According to DFT-r2SCAN, orthorhombic MgB₄ (Pnma, no. 62) has a calculated least direct gap of 0.84 eV.
According to HSEsol, aragonite (CaCO₃) has a calculated least direct gap of 6.18 eV.
At the rVV10 level, corundum-type Mg4Ta2O9 (P-3c1) shows a calculated least direct gap of 4.14 eV.
At the optB88-vdW level, Mg3Sb2 (P-3m1) shows a calculated least direct gap of 1.13 eV.
According to HSE06 with spin-orbit coupling, BiTeI (P3m1) (on the r2SCAN+rVV10 structure) has a calculated least direct gap of 0.46 eV. Measurements on BiTeI (P-3m1) find a band gap of 0.38 eV.
According to QSGW, cubic Sc₂O₃ (Ia3̄, no. 206) (at the r2SCAN geometry) has a calculated least direct gap of 7.90 eV. In the lab, Sc2O3 (Ia-3) shows a band gap of 6.3 eV (bixbyite).
At the r²SCANh level, rhombohedral Ni₃TeO₆ (R3, no. 146) (geometry: r2SCAN+U) shows a calculated least direct gap of 3.04 eV. Measurements on it find an optical gap of 2.6 eV (roughly, the onset of strong interband transitions, at 4.2 and 300 K, from optical transmittance, on a single crystal).
According to DFT (LDA), orthorhombic CsPbBr₃ (remark: it relaxed far from the starting structure) has a calculated least direct gap of 1.71 eV.